Simulation summary

Formula & Symmetry & Case & Method & Remark & Result & observed \\
\hline
NiAgCu$_{3}$ & R3m & - & HSE03 & - & net spin moment 0.20 μB/atom & - \\
ordered Al$_{0.25}$Sc$_{0.25}$In$_{0.5}$N & I4/mmm & at 8 GPa & PET-OMAD-S (machine-learned potential) & without LO-TO splitting & highest Γ-point phonon frequency 632 cm⁻¹ & - \\
β-Si$_{3}$N$_{4}$ & P6$_{3}$/m & under uniaxial strain of -2.25% in the [11$\bar{2}$0] direction, other dimensions fixed & r2SCAN & without LO-TO splitting & highest Γ-point phonon frequency 1095 cm⁻¹ & unstrained Si3N4 (P63/m): highest zone-centre phonon 1047 cm⁻¹ (Raman) \\
Ca2PdNiZn & Imm2 & at 5 GPa & HSE12 & - & average volume per atom 19.2 Å^3/atom & - \\